PBEsol predicts that GaNi<sub>2</sub>Nb<sub>8</sub>Si (space group P422) has a density of states within about 0.4 eV of the Fermi level of 0.847 states/eV per atom.

BLYP+D3 predicts that AlGa<sub>2</sub>SbAs<sub>2</sub> (space group Imm2) (remark: doubtful: the gap is so narrow that the bands may be inverted) has a hole mass (harmonic mean over directions) of 0.050 m_e.

SevenNet-0 (machine-learned potential) predicts that wurtzite InP (space group P6<sub>3</sub>mc) has a volume of 26.4 Å³ per atom. Experimentally, InP (F-43m) has a volume of 25.27 Å³/atom (diffraction).

RPBE+D3 gives wurtzite InSb (space group P6<sub>3</sub>mc) a volume of 35.6 Å³ per atom. Experiment gives InSb (F-43m) a volume of 34.12 Å³/atom (diffraction).

MACE-MPA-0+D3(BJ) (machine-learned potential) predicts that Hf<sub>2</sub>ZrBa<sub>3</sub>O<sub>9</sub> (space group Cmmm) (remark: without LO-TO splitting) has a top optical phonon of 760 cm⁻¹.

PBEsol gives MnK<sub>2</sub>F<sub>4</sub> (space group I4/mmm) (+1% isotropic strain within the (001) plane) a strain normal to the (001) plane of -0.746 %.

PBEsol predicts that In<sub>2</sub>BN<sub>3</sub> (space group P3m1) has a volume of 12.2 Å³ per atom.

PBEsol gives SnGe<sub>3</sub>O<sub>8</sub> (space group Immm) a calculated smallest direct gap of 1.185 eV.

r2SCAN gives 19H-SiC (space group P3m1) ((0001) biaxial strain, ε<sub>∥</sub> = +3%, ε<sub>⊥</sub> = 0) a mean distance to the nearest neighbour of 1.902 Å, a shortest distance from C to its first shell of neighbours of 1.898 Å and a longest distance from C to its first shell of neighbours of 1.932 Å.

PBEsol gives Nb6CN2 (space group P-3m1) (-3% biaxial strain in the (0001) plane, other dimensions held) an energy relative to the unstrained cell of 47.10 meV/atom and a mean in-plane stress, positive in tension of -19.36 GPa.

LDA gives CuS (space group P63mc) an energy of formation of -0.29 eV per atom. In the lab, CuS (hexagonal, P63/mmc) shows a formation enthalpy of -52.3 kJ/mol (298 K).

PBEsol predicts that HfSrO<sub>3</sub> (space group Imma) (-0.5% [100] uniaxial strain) has a static permittivity of 31.2. Experiment gives unstrained HfSrO3 (Pnma) a static permittivity of 19 (approximate value).

PBEsol predicts that InCuSnBi (space group P3m1) has a density of states within about 0.2 eV of the Fermi level of 0.506 states/eV per atom and a mean Fermi velocity of 8.471 10⁵ m/s.

PBE gives RbH (space group Fm-3m) (on the lattice of KH) a mean electron mass of 0.45 electron masses.

rev-vdW-DF2 gives AsMnSe<sub>3</sub> (space group C2/m) a largest spin moment on one atom of 2.644 μB.

r2SCAN+D3(BJ) predicts that In<sub>2</sub>TeSe (space group R3m) (at 2 GPa) has a volume of 30.5 Å³ per atom.